{"compound": "As₃B₁₄P₁₁", "space_group": "No. 115", "method": "HSE06 with spin-orbit coupling", "excess of the least direct gap over the band gap by HSE06 with spin-orbit coupling [eV]": 0.00, "narrowing of HSE06's band gap by spin-orbit coupling [eV]": 0.05}
{"compound": "Sb₃Sc₆Te₆Tl₂", "space_group": "No. 148", "method": "r2SCAN", "volume [Å³ per atom]": 31}
{"compound": "NiRuW₂ (110)", "space_group": "No. 123", "system": "treated as non-magnetic", "method": "r2SCAN", "surface energy [J/m²]": 3.3}
{"compound": "ZnZr(PO4)2", "space_group": "I-4m2", "method": "r2SCAN", "energy above competing phases [meV/atom]": 14}
{"compound": "Nb2Mo2O11", "space_group": "Pmn21", "system": "neutral O vacancy", "method": "r2SCAN", "change of the net moment by a vacancy [μB]": 1.08}
{"compound": "VW (110)", "space_group": "No. 227", "method": "r2SCAN", "work function [eV]": 4.9}
{"compound": "Ag₆O₈SSi", "space_group": "No. 141", "method": "HSE06", "computed least direct gap [eV]": 0.91}
{"compound": "HgO₁₄Pb₃Ru₄ (101̄1)", "space_group": "No. 166", "method": "r2SCAN", "surface energy [J/m²]": 0.9}
{"compound": "CdMgS₂", "space_group": "No. 92", "method": "r2SCAN+rVV10", "formation energy [eV per atom]": -1.2}
{"compound": "Mg₄NbO₄₈P₁₅V₄ (111̄)", "space_group": "No. 1", "method": "r2SCAN+U", "surface energy [J/m²]": 0.8}
{"compound": "CuRhSb₂Zn₂", "space_group": "No. 122", "method": "r2SCAN+rVV10", "volume [Å³ per atom]": 18}
{"compound": "Cu₂₃O₁₂", "space_group": "No. 164", "method": "r2SCAN+U+rVV10", "density [g/cm³]": 6.11, "energy above competing phases [meV/atom]": 33, "states at Fermi level [per eV per atom]": 0.30}
{"compound": "tetragonal Mo₂N", "method": "PBEsol", "volume [Å³ per atom]": 12, "measured": "volume = 11.76 Å³/atom (diffraction)"}
{"compound": "GdHfMgO₆Rb₃", "space_group": "No. 5", "method": "r2SCAN", "remark": "the magnetic order is undecided", "largest atomic moment [μB]": 6.85, "magnetisation [T]": 0.43, "lead of parallel spins over the best other order [meV per magnetic atom]": 0.0}
{"compound": "alpha-Na3PO4", "space_group": "P-421c", "method": "r2SCAN", "density [g/cm³]": 2.79, "energy above competing phases [meV/atom]": -149, "cohesive energy [eV/atom]": 4.62, "measured": "cohesive energy = 3550.7 kJ/mol (enthalpy of atomisation at 298.15 K)"}
{"compound": "Pd₃S₄Sr", "space_group": "No. 223", "system": "neutral S monovacancy, at the S-rich extreme", "method": "r2SCAN", "formation energy [eV]": 2.5}
{"compound": "CuGaO₆Sc₂Zn", "space_group": "No. 12", "method": "HSE06", "computed band gap [eV]": 3.0}
{"compound": "BO₂Tl", "space_group": "No. 76", "method": "r2SCAN", "magnetic moment [μB per atom]": 0.0}
{"compound": "KAuTe", "space_group": "P63/mmc", "method": "r2SCAN", "density [g/cm³]": 6.42, "energy above competing phases [meV/atom]": -49, "cohesive energy [eV/atom]": 2.95}
{"compound": "Ag₇Al₇F₃₂MgRu", "space_group": "No. 1", "method": "r2SCAN", "density [g/cm³]": 4.72, "energy above competing phases [meV/atom]": 50, "cohesive energy [eV/atom]": 4.61}
{"compound": "Ti2AlB6", "space_group": "P6/mmm", "method": "r2SCAN", "bulk modulus [GPa]": 234}
{"compound": "BaCuN", "space_group": "P42/mmc", "system": "(104) surface", "method": "r2SCAN+rVV10", "surface energy [J/m²]": 0.8}
{"compound": "CaGe₂Os₂", "space_group": "No. 139", "method": "PBEsol", "magnetic moment [μB per atom]": 0.0}
{"compound": "Sr3CdO4", "space_group": "I-43m", "method": "r2SCAN", "volume [Å³ per atom]": 16}